Simulation summary

WC predicts that LaFe3Sn2 (P6/mmm) (in the LaRu3Sn2 lattice) has a calculated band gap of 0.0 eV. DFT (PBE) predicts that CoZnTe2 (P3m1) (-0.75% biaxial strain in the (11-20) plane) has a unit-cell parameter a of 4.205 Å, a unit cell dimension c of 6.954 Å, a density ρ of 5.877 g/cc, a mean nearest-neighbour (NN) spacing of 2.566 Å, a shortest Zn–X distance (X in the first shell) of 2.634 Å and a longest Zn bond length in the first coordination shell of 2.665 Å. DFT (PBE) gives a two-dimensional crystal of TiSnSe2S2 (remark: doubtful) a work function φ of 6.0 eV. In experiments on Sb (R-3m), the volume is 29.96 Å³/atom (4 K, diffraction). CHGNet 0.3.0 (machine-learned potential) gives Sb (P4/mmm) a V/N of 30 Å3/atom. DFT (PBE) predicts that Ru2GeSi (P2_1) (uniaxially strained by +1.5% along [010]) has a unit-cell parameter a of 4.784 Å, a lattice constant b of 4.889 Å, a unit cell dimension c of 4.797 Å, a density ρ of 8.967 g/cc, a mean nearest-neighbour (NN) spacing of 2.426 Å and a shortest Ru–X distance (X in the first shell) of 2.412 Å. In the lab, MgCl2 (P-3m1) shows a volume of 22.68 Å³/atom (diffraction). DFT-LDA gives beta-MgCl2 a V/N of 21 Å3/atom. PET-OMAD-S (machine-learned potential) predicts that TlInSeTe (Ima2) has a V/N of 29 Å3/atom. PET-OMat-S (machine-learned potential) predicts that Mg2Co3Ni3C2 (P4mm) has a wavenumber of the lowest-lying optical phonon at the Brillouin zone centre (negative if imaginary) of 111.5 cm⁻¹.